Compound	Space group	Case	Method	Remark	Result	observed
HfZrTiN2	No. 8	-	SOGGA	-	formation energy -1.7 eV/atom	-
Hf8NiCo3	No. 123	-	GGA-PBEsol	-	mean atomic volume 17 Å3/atom	-
Na3Mn2BiO6	C2	+2.25% biaxial strain in the (001) plane	EV93	-	me* 1.70 m_e	-
ordered CaI1.5Br0.5	No. 164	-	GGA-PBEsol	-	mh* (harmonic average over directions) 0.599 m_e; C11 -2.56 GPa; C12 87.11 GPa; C13 11.10 GPa; C33 25.78 GPa	-
Ta2HfC	No. 194	P = 15 GPa	GGA-PBEsol	-	mean atomic volume 15 Å3/atom	-
Ru2Ge	No. 189	-	r²SCAN	-	C33 352.9 GPa; C44 121.6 GPa; νH 0.341; longitudinal wave speed cL in a polycrystal 5.781 km s⁻¹; polycrystalline transverse sound velocity 2.838 km s⁻¹; θD^el 391.3 K	-
CaGd3Se4	Cmmm	-	r²SCAN	not the ground state	incompressibility 72 GPa	-
BaEu2Cu6Al3	C2/m	-	r²SCAN	-	calculated E_gap 0.0 eV	-
MgNiSn2O6	R3	spins alternating (0001) planes	r²SCAN50	-	mean atomic volume 11 Å3/atom	-
Hf2IrPtCu2Al2	No. 115	fixed Ti2IrPtCu2Al2 cell	GGA-PBEsol	-	density of electronic states g(E) within roughly 0.2 eV on either side of the Fermi level 0.470 states/eV per atom	-
Sn2BiScSe2S3	No. 8	(001)-plane biaxial strain: +3.6%, cell clamped out of plane	GGA-PBEsol	-	mh* (harmonic average over directions) 0.311 m_e; strain-induced change in total energy 22.02 meV atom⁻¹; direction-averaged in-plane stress σip (positive for tension) 3.503 GPa	-
Sc3TiPd4	I4/mmm	-	GGA-PBEsol	-	density of electronic states g(E) within roughly 0.2 eV on either side of the Fermi level 0.941 states/eV per atom	-
TaMoRu2Ni2Si6	No. 8	under uniaxial strain of +1% in the [001] direction	GGA-PBEsol	-	mean atomic volume 15 Å3/atom	-
Cu2CdGeS2Te2	No. 42	-	DFT-LDA	doubtful: the gap is so narrow that the bands may be crossed or inverted	calculated smallest direct gap 0.071 eV	-
Fe4Ga3Si	No. 229	-	MACE-MPA-0 (machine-learned potential)	-	lowest zone-centre optic mode frequency (negative when imaginary) 89.70 1/cm	-
iron platinum	No. 166	-	RPA@PBEsol	doubtful: it includes the strain energy of another functional's geometry	formation energy -0.2 eV/atom	FePt (P4/mmm): formation enthalpy -46 kJ/mol, or -0.2384 eV/atom (high-temperature direct synthesis calorimetry)
SrPd2Sn2	No. 129	-	SCAN+rVV10	-	calculated E_gap 0.0 eV	-
NiIrSn8	No. 21	-	LAK	doubtful	density of electronic states g(E) within roughly 0.2 eV on either side of the Fermi level 0.314 states/eV per atom	-
LiLuCl4	No. 88	(100) plane strained biaxially by +1.2%	GGA-PBEsol	-	strain-induced change in total energy 0.948 meV atom⁻¹; direction-averaged in-plane stress σip (positive for tension) 0.811 GPa	-
ordered BaIn2.5Al1.5	No. 115	(001) plane strained biaxially by -0.75%	MGGAC	-	calculated E_gap 0.0 eV	-
Ag2HfWO6	R3	-	HSE	doubtful: two programs disagree under PBEsol	photon energy at which the absorption coefficient reaches 10 μm⁻¹ 4.097 eV; reflectance at 589 nm 12.87 %; refractive index at 589 nm 2.119; imaginary part of the refractive index at 193 nm 0.740	-
Sr2ZrPd3Sb4	No. 115	-	r²SCAN	-	formation energy -0.9 eV/atom	-
S	P21/c	at 4 GPa	AK13	-	me* 1.37 m_e	-
ZrTiMoPd	No. 99	-	RPA@r²SCAN	-	formation energy -0.4 eV/atom	-
Ba4ZrSn2RuO12	No. 166	-	HSEsol	-	calculated E_gap 2.2 eV	-
Li2BaCrO4	No. 121	-	HSE	-	formation energy -2.3 eV/atom	-
Ga3PAsSb	No. 156	-	OFR2	doubtful: it includes the strain energy of another functional's geometry	formation energy -0.3 eV/atom	-
Na2HCl	No. 123	-	RPA@r²SCAN	-	formation energy -1.2 eV/atom	-
C6H8N8O8	C2/m	at 1.5 GPa	HSE06+D3	-	longest N–neighbour distance in the first coordination sphere 1.406 Å; ΔV/V0 -6.217 %	-
KNbI5Cl	No. 1	-	GGA-PBEsol	-	mean atomic volume 39 Å3/atom	-
Zn2VSe4	No. 82	(001) plane strained biaxially by +1.2%	r²SCAN	-	unit-cell edge length a 5.642 Å; cell length c 10.79 Å; crystallographic density Dx 4.812 g/cm3; average nearest-neighbour interatomic distance 2.387 Å; shortest V–neighbor distance in the first coordination shell 2.357 Å; longest V–neighbour distance in the first coordination sphere 2.357 Å	-
Hf3Co2Pt2Si5	No. 25	-	SevenNet-0 (machine-learned potential)	-	formation energy -0.7 eV/atom	-